Calculated properties

| formula | space group | system | functional | remark | result | experimental value |
|---|---|---|---|---|---|---|
| BaHfN2 | No. 160 | ε_biax = -1.2% in the (0001) plane | HSE06@PBE | - | calculated electronic band gap 2.8 eV | unstrained BaHfN2 (P4/nmm): band gap 2.17 eV (polycrystal, optical absorption edge) |
| Ba3SrRu2O9 | P-3m1 | - | r2SCAN meta-GGA | doubtful: the cell isn't fully relaxed | maximum local spin moment 2.019 μB | - |
| Na2ThN2 | No. 147 | at 6 GPa | DFT (PBEsol) | - | average volume per atom 15 Å³/atom | - |
| C2Si | No. 156 | (0001) in-plane biaxial strain of -3.6%, no out-of-plane cell relaxation | DFT (PBE) | - | static k value 9 | - |
| BiAsSe4 | I41/a | - | DFT (PBEsol) | - | crystal density 6.405 g/cm^3; ⟨d_NN⟩ 2.520 Å; unit-cell edge length a 6.402 Å; c lattice constant 15.18 Å; mean first-shell distance at the Se site 2.439 Å | - |
| LiZrIr2 | No. 225 | at 2 GPa | r2SCAN meta-GGA | - | mean density of states in a window of roughly ±0.2 eV centred on E_F 0.452 states/eV per atom; mean carrier speed at the Fermi energy 7.465 10⁵ m/s | - |
| AlGaSb2 | P3m1 | - | GW (G0W0 from PBE) | - | calculated smallest direct gap 0.844 eV | - |
| Ag5CuSn2 | P21/m | - | DFT (PBE) | - | mean density of states in a window of roughly ±0.4 eV centred on E_F 0.253 states/eV per atom | - |